Simulation summary

Within PBE+U, CsFeAs3O9 [P-6c2] is found to have a unit-cell edge length a of 7.297 angstrom and a c-axis lattice parameter of 10.40 angstrom.
Ni5Pd4Fe2Mn [Pmm2, orthorhombic] (under biaxial strain of -1% in the (001) plane) was studied in DFT (PBEsol), where its unit-cell edge length a equals 3.597 angstrom, its b-axis lattice constant equals 3.634 angstrom, its c-axis lattice parameter equals 11.18 angstrom, its ρ equals 10.06 g/cm^3, its mean nearest-neighbor separation equals 2.546 angstrom and its shortest Ni nearest-neighbour distance equals 2.524 angstrom.
Within DFT (PBEsol), Al3CuAg [P3m1, trigonal] is found to have a unit-cell edge length a of 4.229 angstrom, a c-axis lattice parameter of 15.50 angstrom, a ρ of 5.237 g/cm^3, a mean nearest-neighbor separation of 2.501 angstrom, a shortest Al nearest-neighbour distance of 2.430 angstrom and a d_max from Al to its first coordination shell of 3.228 angstrom.
AlTi6SiC4 [P-6m2, hexagonal] was studied in DFT (PBE), where its unit-cell edge length a equals 3.078 angstrom, its c-axis lattice parameter equals 18.17 angstrom, its ρ equals 4.348 g/cm^3, its mean nearest-neighbor separation equals 2.221 angstrom, its shortest C nearest-neighbour distance equals 2.078 angstrom and its d_max from C to its first coordination shell equals 2.203 angstrom. Experiment gives Ti3Si0.5Al0.5C2 (alloy, P63/mmc) a density of 4.35 g/cm³ (polycrystal, 298 K).
Within DFT (r2SCAN), AlGa2PSb2 [P3m1, trigonal] (under biaxial strain of +0.75% in the (0001) plane) is found to have a unit-cell edge length a of 4.224 angstrom, a c-axis lattice parameter of 10.27 angstrom, a ρ of 4.611 g/cm^3, a mean nearest-neighbor separation of 2.518 angstrom, a shortest Sb nearest-neighbour distance of 2.618 angstrom and a d_max from Sb to its first coordination shell of 2.666 angstrom.
Within DFT (PBE), ordered Ge0.5Si0.5O2 [C2221, orthorhombic] ([001] axis strained uniaxially by +2%) is found to have a unit-cell edge length a of 7.170 angstrom, a b-axis lattice constant of 7.180 angstrom, a c-axis lattice parameter of 7.255 angstrom, a ρ of 2.929 g/cm^3, a mean nearest-neighbor separation of 1.656 angstrom and a shortest Si nearest-neighbour distance of 1.635 angstrom.
Within DFT (PBE), HfSiO4 [F-43m, cubic] (under biaxial strain of -1% in the (111) plane) is found to have a unit-cell edge length a of 8.223 angstrom, a ρ of 3.233 g/cm^3, a mean nearest-neighbor separation of 1.679 angstrom, a shortest O nearest-neighbour distance of 1.629 angstrom, a d_max from O to its first coordination shell of 1.631 angstrom and an out-of-plane strain ε⊥ for the (111) orientation of 1.210 %. Measurements on unstrained HfSiO4 (phase not stated) find a density of 6.97 g/cm³.
Ba2SrTi3O9 [Cmmm] (+1% biaxial strain in the (001) plane) was studied in DFT (PBEsol), where its unit-cell edge length a equals 5.638 angstrom, its b-axis lattice constant equals 16.89 angstrom, its c-axis lattice parameter equals 3.918 angstrom, its ρ equals 5.786 g/cm^3, its mean nearest-neighbor separation equals 2.136 angstrom and its shortest Sr nearest-neighbour distance equals 2.763 angstrom.
Within DFT (PBE), an atomically thin sheet of Sb2Te3 is found to have a unit-cell edge length a of 4.310 angstrom, a mean nearest-neighbor separation of 3.054 angstrom and a thickness between the outermost atoms of 7.414 angstrom.
cubic HfO2 [Fm-3m] (at 9 GPa) was studied in DFT (r2SCAN), where its unit-cell edge length a equals 4.983 angstrom, its ρ equals 11.30 g/cm^3, its mean nearest-neighbor separation equals 2.158 angstrom and its minimum nearest-neighbour distance for Hf equals 2.158 angstrom. Measurements on HfO2 (cubic fluorite, Fm-3m) at ambient pressure find a = 5.08 Å. Measurements on HfO2 (fluorite, Fm-3m) at ambient pressure find a density of 10.3 g/cm³ (high-temperature phase).
Within DFT (PBEsol), marcasite-type FeSe2 is found to have a unit-cell edge length a of 4.726 angstrom, a b-axis lattice constant of 5.694 angstrom, a c-axis lattice parameter of 3.549 angstrom, a ρ of 7.435 g/cm^3 and a mean nearest-neighbor separation of 2.330 angstrom. In the lab, it shows a = 4.788, b = 5.778, c = 3.582 Å (198 K, diffraction, on the paper's own axes) and a density of 7.134 g/cm³ (300 K).
Ag3Na3O2I2 [P-4m2, tetragonal] (under biaxial strain of -2% in the (001) plane) was studied in DFT (PBEsol), where its unit-cell edge length a equals 4.543 angstrom, its c-axis lattice parameter equals 9.195 angstrom, its ρ equals 5.936 g/cm^3, its mean nearest-neighbor separation equals 2.451 angstrom, its shortest Ag nearest-neighbour distance equals 2.248 angstrom and its d_max from Ag to its first coordination shell equals 2.275 angstrom.
Within DFT (PBEsol), CrCuTe2 [P-4m2, tetragonal] is found to have a unit-cell edge length a of 4.224 angstrom, a c-axis lattice parameter of 5.836 angstrom, a ρ of 5.912 g/cm^3, a mean nearest-neighbor separation of 2.554 angstrom, a shortest Cr nearest-neighbour distance of 2.593 angstrom and a d_max from Cr to its first coordination shell of 2.593 angstrom.
Within DFT (PBE), AuNi2Ir [Pmmm, orthorhombic] is found to have a unit-cell edge length a of 2.734 angstrom, a b-axis lattice constant of 3.569 angstrom, a c-axis lattice parameter of 5.581 angstrom, a ρ of 15.45 g/cm^3, a mean nearest-neighbor separation of 2.577 angstrom and a shortest Ir nearest-neighbour distance of 2.573 angstrom.
Within DFT (PBEsol), Ni3Fe [R-3m] (+2% biaxial strain in the (0001) plane) is found to have a unit-cell edge length a of 2.510 angstrom, a c-axis lattice parameter of 23.91 angstrom, a ρ of 8.855 g/cm^3, a mean nearest-neighbor separation of 2.463 angstrom, a shortest Fe nearest-neighbour distance of 2.462 angstrom and a d_max from Fe to its first coordination shell of 2.510 angstrom.
Within DFT (PBEsol), Ga2In2As3Sb [Pm, monoclinic] (under biaxial strain of +1% in the (001) plane) is found to have a unit-cell edge length a of 6.016 angstrom, a b-axis lattice constant of 4.260 angstrom, a c-axis lattice parameter of 8.467 angstrom, a ρ of 5.476 g/cm^3, a mean nearest-neighbor separation of 2.535 angstrom and a shortest In nearest-neighbour distance of 2.637 angstrom.
Ga3AsSb2 [P3m1, trigonal] was studied in DFT (PBE), where its unit-cell edge length a equals 4.294 angstrom, its c-axis lattice parameter equals 10.51 angstrom, its ρ equals 5.221 g/cm^3 and its mean nearest-neighbor separation equals 2.589 angstrom.
GaInO3 [R3c, rhombohedral] (under biaxial strain of +1.6% in the (0001) plane) was studied in DFT (PBEsol), where its unit-cell edge length a equals 5.346 angstrom, its c-axis lattice parameter equals 13.61 angstrom, its ρ equals 6.878 g/cm^3, its mean nearest-neighbor separation equals 1.993 angstrom, its shortest In nearest-neighbour distance equals 2.132 angstrom and its d_max from In to its first coordination shell equals 2.262 angstrom.
Within DFT (PBEsol), MgAg2GeTe4 [I-4] is found to have a unit-cell edge length a of 6.302 angstrom, a c-axis lattice parameter of 12.45 angstrom, a ρ of 5.529 g/cm^3, a mean nearest-neighbor separation of 2.670 angstrom, a shortest Ge nearest-neighbour distance of 2.621 angstrom and a d_max from Ge to its first coordination shell of 2.621 angstrom.
MgNaAs [P4/nmm, tetragonal] ([001] axis strained uniaxially by +0.75%) was studied in DFT (PBE), where its unit-cell edge length a equals 4.412 angstrom, its c-axis lattice parameter equals 7.229 angstrom, its ρ equals 2.885 g/cm^3, its mean nearest-neighbor separation equals 2.809 angstrom, its shortest Na nearest-neighbour distance equals 3.013 angstrom and its d_max from Na to its first coordination shell equals 3.671 angstrom. When unstrained MgNaAs (P4/nmm) is measured, a = 4.422 Å.
Within DFT (PBE), Co2RuSi6 [P-3m1, trigonal] (under 5 GPa) is found to have a unit-cell edge length a of 3.769 angstrom, a c-axis lattice parameter of 9.664 angstrom, a ρ of 5.411 g/cm^3, a mean nearest-neighbor separation of 2.288 angstrom, a shortest Si nearest-neighbour distance of 2.236 angstrom and a d_max from Si to its first coordination shell of 2.669 angstrom.
ordered Ge1.5Si1.5N4 [P-6, hexagonal] ([0001] axis strained uniaxially by +1%) was studied in DFT (PBE), where its unit-cell edge length a equals 7.900 angstrom, its c-axis lattice parameter equals 3.057 angstrom, its ρ equals 4.164 g/cm^3, its mean nearest-neighbor separation equals 1.785 angstrom, its shortest Ge nearest-neighbour distance equals 1.852 angstrom and its d_max from Ge to its first coordination shell equals 1.878 angstrom.
Bi2Mg2Ca [P-3m1, trigonal] ([0001] axis strained uniaxially by +1.5%) was studied in DFT (r2SCAN), where its unit-cell edge length a equals 4.734 angstrom, its c-axis lattice parameter equals 7.822 angstrom, its ρ equals 5.543 g/cm^3, its mean nearest-neighbor separation equals 2.997 angstrom, its shortest Ca nearest-neighbour distance equals 3.334 angstrom and its d_max from Ca to its first coordination shell equals 3.334 angstrom. When unstrained Bi2Mg2Ca (Al2CaSi2 type, P-3m1) is measured, the density is 5.8 g/cm³ (direct density measurement). When unstrained Bi2Mg2Ca (CaAl2Si2 type, trigonal, P-3m1) is measured, a = 4.733, c = 7.678 Å (300 K, neutron powder diffraction).
Within PBE+D3(BJ), In3GaSe4 [P3m1] (-1% uniaxial strain along [1-100]) is found to have a unit-cell edge length a of 3.937 angstrom, a c-axis lattice parameter of 16.63 angstrom, a ρ of 5.398 g/cm^3, a mean nearest-neighbor separation of 2.610 angstrom, a shortest Ga nearest-neighbour distance of 2.528 angstrom and a d_max from Ga to its first coordination shell of 2.626 angstrom.
MnTe [Cmcm, orthorhombic] was studied in DFT (PBEsol), where its unit-cell edge length a equals 3.887 angstrom, its b-axis lattice constant equals 7.391 angstrom, its c-axis lattice parameter equals 5.760 angstrom, its ρ equals 7.326 g/cm^3, its mean nearest-neighbor separation equals 2.730 angstrom and its shortest Te nearest-neighbour distance equals 2.730 angstrom. When MnTe (α, NiAs type, P63/mmc) is measured, the density is 6.062 g/cm³ (298 K, X-ray unit cell volume).
Within DFT (PBE), RuNi [R-3m] (+1% biaxial strain in the (0001) plane) is found to have a unit-cell edge length a of 2.646 angstrom, a c-axis lattice parameter of 12.54 angstrom, a ρ of 10.47 g/cm^3, a mean nearest-neighbor separation of 2.589 angstrom, a shortest Ru nearest-neighbour distance of 2.589 angstrom and a d_max from Ru to its first coordination shell of 2.646 angstrom.
HfZrN2 [Pmma] (-2.4% biaxial strain in the (010) plane) was studied in DFT (r2SCAN), where its unit-cell edge length a equals 5.321 angstrom, its b-axis lattice constant equals 3.204 angstrom, its c-axis lattice parameter equals 5.342 angstrom, its ρ equals 10.86 g/cm^3, its mean nearest-neighbor separation equals 2.221 angstrom and its shortest Zr nearest-neighbour distance equals 2.223 angstrom.
Within DFT (PBE), In3B3P5As [P3m1, trigonal] is found to have a unit-cell edge length a of 3.695 angstrom, a c-axis lattice parameter of 19.14 angstrom, a ρ of 4.451 g/cm^3, a mean nearest-neighbor separation of 2.194 angstrom, a shortest P nearest-neighbour distance of 1.960 angstrom and a d_max from P to its first coordination shell of 2.493 angstrom.
Within DFT (r2SCAN), SrCaSi [Pnma] (-1% biaxial strain in the (001) plane) is found to have a unit-cell edge length a of 8.019 angstrom, a b-axis lattice constant of 4.889 angstrom, a c-axis lattice parameter of 9.176 angstrom, a ρ of 2.876 g/cm^3, a mean nearest-neighbor separation of 3.112 angstrom and a shortest Sr nearest-neighbour distance of 3.277 angstrom. In the lab, SrCaSi (Pnma) shows a = 8.108, b = 4.944, c = 9.17 Å (single crystal, single-crystal X-ray diffraction, on the paper's own axes).
Within DFT (PBEsol), CuAl [R-3m, rhombohedral] ([0001] axis strained uniaxially by +2.4%) is found to have a unit-cell edge length a of 2.733 angstrom, a c-axis lattice parameter of 12.51 angstrom, a ρ of 5.575 g/cm^3, a mean nearest-neighbor separation of 2.614 angstrom, a shortest Al nearest-neighbour distance of 2.614 angstrom and a d_max from Al to its first coordination shell of 2.733 angstrom. Measurements on unstrained CuAl (body-centered orthorhombic) find a density of 5.13 g/cm³.
Ni3CoLa8O17 [C2, monoclinic] was studied in PBE+U, where its unit-cell edge length a equals 11.18 angstrom, its b-axis lattice constant equals 11.01 angstrom, its c-axis lattice parameter equals 6.849 angstrom and its β angle of the conventional unit cell equals 113.8 deg.
Within DFT (PBE), Al2ScYN4 [Cmmm, orthorhombic] is found to have a unit-cell edge length a of 6.330 angstrom, a b-axis lattice constant of 8.935 angstrom, a c-axis lattice parameter of 3.162 angstrom, a ρ of 4.528 g/cm^3 and a mean nearest-neighbor separation of 2.209 angstrom.